Calculated properties

ThPtO₄ (P2₁2₁2, orthorhombic); r2SCAN+rVV10; total magnetic moment per atom 0.0 μ_B/atom
RbAuTe (P213); r2SCAN+rVV10; volume per atom 34 Å³ per atom; vs measured: RbAuTe (P63/mmc): volume = 32.81 Å³/atom (diffraction)
CsLiSO4 (P63), gap: HSE06, wavelength: 589, thickness: 500; an independent-particle absorption spectrum (r2SCAN, shifted to HSE06's gap); calculated absorption onset relative to the band gap 1.18 eV; polarization anisotropy of the absorption onset 0.07 eV; optical absorption coefficient α at 589 nm 0.00 per μm; photovoltaic efficiency limit for an absorber thickness of 500 nm 0.0 %; νd 79.7
CaCdSi₂O₈H₄ (P1, triclinic); PBEsol, on the structure from r2SCAN+rVV10, of the electrons alone; n (PBEsol) 1.781; PBEsol birefringence 0.015
NaCuNiF6 (P21); r2SCAN+U; formation energy from the elements -2.2 eV atom⁻¹
Cs3Sb2I6Cl3 (P-3m1); an optimally tuned hybrid (PBE-based, with a spin-orbit correction); calculated direct–fundamental bandgap difference (optimally tuned hybrid functional) 0.02 eV
Cd₂OsC₆N₆ (P3̄1m, trigonal); DFT-r2SCAN; volume per atom 15 Å³ per atom
AuCaSb (P6₃mc, hexagonal); r2SCAN+rVV10; formation energy from the elements -0.9 eV atom⁻¹